Computed values

rhombohedral SrHf(BO3)2 (#148) by DFT (r2SCAN) -> G 51 GPa
orthorhombic BaCuF4 (#36) by r²SCAN+rVV10 -> G 28 GPa, modulus of elasticity in tension 74 GPa
MoAlB MAB phase by DFT (r2SCAN) -> G 154 GPa, modulus of elasticity in tension 377 GPa; vs experiment: shear modulus = 151.2 GPa (layered orthorhombic MoAlB, ceramic, 300 K, resonant ultrasound spectroscopy), Young's modulus = 372.9 GPa (layered orthorhombic MoAlB, ceramic, 300 K, resonant ultrasound spectroscopy)
rhombohedral Lu2O3 (#167) by DFT (r2SCAN) -> G 76 GPa, modulus of elasticity in tension 198 GPa; vs experiment: Lu2O3 (Mn2O3 type, Ia-3): shear modulus = 69.31 GPa (polycrystal, 293 K, 96% dense, resonance); Lu2O3 (cubic, Ia-3): Young's modulus = 180 GPa
RbK2TbCl6 (R3) by DFT (r2SCAN) -> G 5.9 GPa, modulus of elasticity in tension 15.9 GPa
tetragonal YBi2O4Cl (#123) by DFT (r2SCAN) -> G 40.8 GPa, modulus of elasticity in tension 104 GPa
trigonal Ba2NH (#164) by r²SCAN+rVV10 -> G 19.6 GPa, modulus of elasticity in tension 49.5 GPa
pyrite-type PbO2 (Pa-3) by DFT (r2SCAN) -> G 65 GPa, modulus of elasticity in tension 172 GPa
hexagonal CaRu3B2 (#191) by DFT (PBEsol) -> G 75 GPa, modulus of elasticity in tension 202 GPa
hexagonal YPd2In (#194) by DFT (r2SCAN) -> G 34 GPa, modulus of elasticity in tension 91 GPa
rhombohedral MgTi3N4 (#166) by DFT (r2SCAN) -> G 183.3 GPa, modulus of elasticity in tension 443 GPa
orthorhombic CsSrPSeS3 (#62) by r²SCAN+rVV10 -> G 11.9 GPa, modulus of elasticity in tension 30.9 GPa